First-principles data

optB88-vdW run on NbV2 in Fd-3m, cubic finished: density of states within about 0.2 eV of the Fermi energy = 1.468 states/eV per atom
DFT-HSE06 run on ordered In0.5Ga0.5N in R3m, rhombohedral, 8 GPa finished: calculated smallest direct gap = 1.444 eV [experiment: In0.5Ga0.5N (alloy, wurtzite, P63mc): band gap = 1.75 eV (film, 295 K, optical absorption)]
HISS run on ordered Ba1.5Sr0.5MgS3 in Cm, monoclinic finished: calculated energy gap = 3.54 eV
DFT-PBEsol run on In2Al4P3Sb3 in P3m1, trigonal finished: S-wave velocity of the polycrystalline material = 2.736 km s⁻¹, θD from elastic constants = 305.4 K
DFT-PBEsol run on FrBe2BO3F2 in R32, rhombohedral, (0001) in-plane biaxial strain of +1% finished: atomic volume = 14.1 Å3/atom
PBEsol+SOC run on MnFe5 in F-43m, cubic, 5 GPa finished: net spin moment = 2.35 μB/atom
rVV10 run on AuHS in Aem2, orthorhombic finished: atomic volume = 18.6 Å3/atom
DFT-r2SCAN run on HfS in P63mc (remark: doubtful: the gap is so narrow that the bands may be crossed or inverted) finished: calculated energy gap = 0.13 eV